At the DFT-PBE level, a neutral aluminum-on-iron antisite defect (13-fold site) in Fe6AlAsN2 (I-42m) (40-atom supercell) shows a largest host-atom relaxation distance of 0.159 Å.
According to WC, the neutral arsenic vacancy in ordered GaP0.25As0.25Sb0.5 (P1) (32-atom supercell) has a mean density of states in a window of roughly ±0.4 eV centred on E_F of 0.199 states/eV per atom.
At the DFT (r2SCAN) level, L12 Fe3Ge(111) (film thickness 10.5 Å) shows a WF of 4.70 eV.
At the HSE06@PBE level, gamma-TaNO shows a theoretical VBM–CBM gap of 3.52 eV. In the lab, it shows an optical gap of 2.15 eV (roughly, at an unstated temperature).
According to DFT (r2SCAN), the neutral fluorine vacancy in cubic AlF3 (Al-rich limit, 32-atom supercell) has a formation energy of 2.14 eV.
According to DFT (r2SCAN), Sn substituting for Si in YIr2Si2 (I4/mmm) (1 in 10) has an energy of substitution of 2.00 eV.
According to DFT (LDA), bismuth substituting for selenium (next to 3 Cd and 1 Zn) in cadmium zinc selenide (CdZn2Se3) (P3m1) (on 1 of 12 sublattice sites) (remark: doubtful: the moment doesn't fit the electron count, so bands are partly filled on this k-mesh) has a theoretical gap between the highest occupied and lowest unoccupied levels of 0.000 eV.
According to hybrid DFT (HSE06), ordered MgTe0.125S0.375Se0.5 (R-3m) has a theoretical VBM–CBM gap of 2.21 eV.
According to MACE-MPA-0+D3(BJ) (machine-learned potential), a neutral arsenic-on-antimony antisite defect in ordered GaP0.25As0.5Sb0.25 (Pmm2) (32-atom supercell, referenced to the pure elements) has a formation energy of -0.46 eV.
At the PBE0@PBE level, the (010) surface plane of lanthanum yttrium oxide (LaYO3) (P21/m) (film thickness 7.5 Å) shows a theoretical minimum direct energy gap of 5.263 eV.
At the DFT (r2SCAN) level, iodine substituting for tellurium in a sheet of BiSbSe2Te (25% I substitution) shows a WF of 4.54 eV.
According to WC, D022 VPd3(100) (film thickness 5.7 Å) has a surface energy per unit area of 2.27 J m⁻².
At the PET-OMat-S (machine-learned potential) level, alpha-Ta2C(10-10) (film thickness 13.4 Å) shows a surface energy per unit area of 3.24 J m⁻².
According to HSE06@PBE, berndtite (SnS2) (P-3m1) has a theoretical minimum direct energy gap of 2.595 eV. In experiments on it, the smallest direct gap is 2.88 eV (CdI2 type, single crystal, forbidden direct transitions, optical absorption).
At the DFT-PBE level, the (001) surface plane of titanium chromium silicide (TiCr2Si6) (C222) (film thickness 19.0 Å) (remark: doubtful) shows a theoretical VBM–CBM gap of 0.00 eV.
According to DFT-PBE, ordered Cs0.75Rb0.25H (Pm-3m) (remark: doubtful: it includes the strain energy of another functional's geometry) has a ΔH_f of -0.15 eV per atom.